crystal; space group; system; theory; remark; result; experimental value
BaSbF₅; Pbcm; -; r²SCAN+rVV10; -; K0 32 GPa; -
Cd4TeSe2S; I-42m; -; HSE; -; theoretical bandgap energy 1.6 eV; -
MnAsO₄; P2₁/c; -; r²SCAN+U, with HSE06's ε∞; -; "highest phonon frequency at Γ with the non-analytical term correction 963 1/cm; zero-frequency birefringence 0.266"; -
SrPt₃O₆; Cmmm; temperature: 300; Boltzmann equation in the hybrid HSE06; -; "direction-averaged lattice thermal conductivity κ_lat at 300 K from the HSE06 phonon BTE 50.47 W/m-K; lattice contribution to the thermal conductivity at 300 K, minimized over direction (Boltzmann equation, HSE06 hybrid functional) 45.61 W/m-K; max/min LTC anisotropy at 300 K (DFT-HSE06 + BTE) 1.28; HSE06-BTE average phonon linewidth normalized by frequency at 300 K 0.42 %; ratio of coherences' conductivity κC to total lattice thermal conductivity at 300 K (Boltzmann equation, HSE06) 0.30 %"; -
wurtzite-kesterite Ag₂ZnSiS₄; -; -; HSE; -; "theoretical smallest direct band-gap energy Eg,dir 3.04 eV; density ρ 4.29 g/cm³; energy relative to competing phases -20 meV atom⁻¹"; optical gap 3.28 eV, density 4.366 g/cm³ (monoclinic, calculated from X-ray cell)
AcH₂; Fm3̄m; -; r²SCAN; -; net magnetization 0.0 μB/atom; -
MgCr2V2S8; Imm2; -; r²SCAN; -; "maximum magnetic moment on an individual atom 2.65 μ_B; μ0M 0.00 T; energy gain of the FM state over the most stable alternative spin configuration -7 meV per magnetic atom"; -
Tm3Fe2Ge3; Cmcm; -; GGA-PBEsol; "4f moments left out; the magnetic order is undecided"; net magnetization 0.0 μB/atom; -
G-phase Nb₆Co₁₆Ge₇; -; -; r²SCAN+DMFT at 600 K with a fixed double counting; with mostly assumed scattering; electronic thermal conductivity κe in the paramagnetic state at 600 K from DMFT 8.4 W/m-K; -
Sr₄CaAl₉; R3̄m; -; r²SCAN with the coupling to phonons; -; γ (r2SCAN) 18.30 mJ/(mol K²); -
Ti₅Ga₃O; P6₃/mcm; -; r²SCAN; -; ΔHf -1.1 eV atom⁻¹; -
Sr5In2Bi6; Pbam; -; r²SCAN; -; "density ρ 6.78 g/cm³; energy relative to competing phases -19 meV atom⁻¹; atomization energy per atom 2.97 eV atom⁻¹; D(EF) 0.15 per eV per atom"; -
K2SbO2(PO4); Pnma; -; r²SCAN; -; "density ρ 3.54 g/cm³; energy relative to competing phases -8 meV atom⁻¹; atomization energy per atom 4.62 eV atom⁻¹"; density 3.53 g/cm³ (orthorhombic, X-ray density from cell)
Ge-III; -; -; r²SCAN; -; net magnetization 0.0 μB/atom; -
calcite-type InBO₃; -; -; full matrix elements in PBEsol, on HSE06's bands; -; electron mobility calculated with full electron–phonon matrix elements 71 cm²/Vs; -
YScS₂; R3̄m; -; r²SCAN; -; "electrical resistivity of a square nanowire 8 nm wide at 300 K (r2SCAN, with any SOC correction) 42.6 micro-ohm cm; r2SCAN Drude scattering time τ of electrons at 300 K, including any SOC correction 4.0 fs; ρph(77 K) from Ziman's formula (r2SCAN, with any SOC correction) 5.26 micro-ohm cm; Drude plasma frequency from r2SCAN, SOC-corrected where applicable 6.28 eV; d ln ρe-ph/dT at T = 300 K (r2SCAN, SOC-corrected where applicable) 0.358 % per K; maximum-to-minimum directional resistivity ratio 1.06"; -
(103) CsCd₄P₃ surface; P4/mmm; -; r²SCAN+rVV10; -; surface formation energy 0.5 J m-2; -
ordered GaSe₀.₅S₀.₅; P3̄m1; -; r²SCAN+rVV10; -; ΔHf -0.7 eV atom⁻¹; -
Co₃Ni₅; P2/m; -; r²SCAN; -; "maximum magnetic moment on an individual atom 2.02 μ_B; μ0M 1.26 T; magnitude of the spin polarization at the Fermi level 69 %; energy gain of the FM state over the most stable alternative spin configuration 79 meV per magnetic atom"; -
Pd₃Sn₄; C2/m; -; r²SCAN; -; ΔHf -0.4 eV atom⁻¹; -
CuMg₂GaS₄; Pmn2₁; -; B3LYP; -; "theoretical smallest direct band-gap energy Eg,dir 3.25 eV; theoretical SOC-corrected band gap 3.23 eV; density ρ 2.98 g/cm³; energy relative to competing phases 13 meV atom⁻¹"; -
SrAg₂MnV₂O₈; C2/c; temperature: 300; Boltzmann equation in the hybrid HSE06; -; HSE06-BTE average phonon linewidth normalized by frequency at 300 K 12.05 %; -
stannite Cu₂HgGeTe₄; I4̄2m; temperature: 300; Boltzmann equation in the hybrid HSE06; -; "HSE06-BTE average phonon linewidth normalized by frequency at 300 K 2.50 %; ratio of coherences' conductivity κC to total lattice thermal conductivity at 300 K (Boltzmann equation, HSE06) 2.87 %"; -
Cd2ZnSe2S; Cm; temperature: 300; HSE; -; BTE-predicted c-direction phonon thermal conductivity κph at 300 K in HSE06 7.24 W/m-K; -
Mg₃WN₄; Pmn2₁; temperature: 300, mass of: Mg, mass: 65.4; Boltzmann equation in r²SCAN, with Mg's mass set to 65.4; -; "share of κ_lat due to interband phonon tunnelling at 300 K (r2SCAN, Boltzmann equation, mass substitution on one element) 0.59 %; 4-phonon to total scattering rate ratio τ_4ph⁻¹/τ_tot⁻¹ for heat-carrying modes with one element's mass rescaled (phonon BTE, r2SCAN, 300 K) 3.8 %; phonon MFP at 50% κL accumulation at 300 K from the r2SCAN BTE with the atomic mass of one element modified 162.9 nm; κL along a at 300 K (BTE, r2SCAN, one element's mass modified) 38.52 W/m-K; phonon thermal conductivity along the b axis at T = 300 K from r²SCAN Boltzmann transport calculations with the mass of one atomic species modified 31.19 W/m-K; r²SCAN Boltzmann transport lattice thermal conductivity κ_lat along c at 300 K with an artificial mass for one element 41.61 W/m-K"; -
(001) YAs₅O₁₄ surface; Pnma; -; r²SCAN; -; surface formation energy 0.4 J m-2; -
chalcopyrite MgSnP₂; -; -; G0W0 from r²SCAN (with r²SCAN's spin-orbit coupling added); -; "theoretical minimum direct band gap (G0W0+SOC) 2.28 eV; theoretical offset of the smallest direct gap above the band gap in G0W0 with SOC 0.00 eV"; -
ZnInSbSe; R3m; -; r²SCAN+rVV10; without scattering by electrons; "r2SCAN phonon thermal conductivity in the a direction at 300 K from Boltzmann transport theory 3.77 W/m-K; phonon thermal conductivity along b at 300 K from r²SCAN Boltzmann transport calculations 3.77 W/m-K; c-axis phonon thermal conductivity κph at T = 300 K (Boltzmann transport equation, r²SCAN meta-GGA) 3.79 W/m-K; isotropic average of the lattice thermal conductivity tensor at 300 K without isotopic disorder (phonon Boltzmann equation, r2SCAN meta-GGA) 3.80 W/m-K; r2SCAN Boltzmann-transport lattice thermal conductivity κl along the best-conducting direction at 300 K 3.79 W/m-K"; -
PdSeO₄; C2/c; -; HSE; -; HSE06 BTE lattice thermal conductivity κL in the best-conducting direction at 300 K 8.68 W/m-K; -
PtBe₂; Fddd; -; r²SCAN; -; "density ρ 11.35 g/cm³; energy relative to competing phases -31 meV atom⁻¹; atomization energy per atom 5.07 eV atom⁻¹; D(EF) 0.14 per eV per atom"; -
(110) body-centered cubic V surface; -; -; r²SCAN; -; work function Φ 4.9 eV; V (Im-3m): work function 4.3 eV
La3Mg4Si4; Immm; (001) surface; r²SCAN; -; surface formation energy 1.0 J m-2; -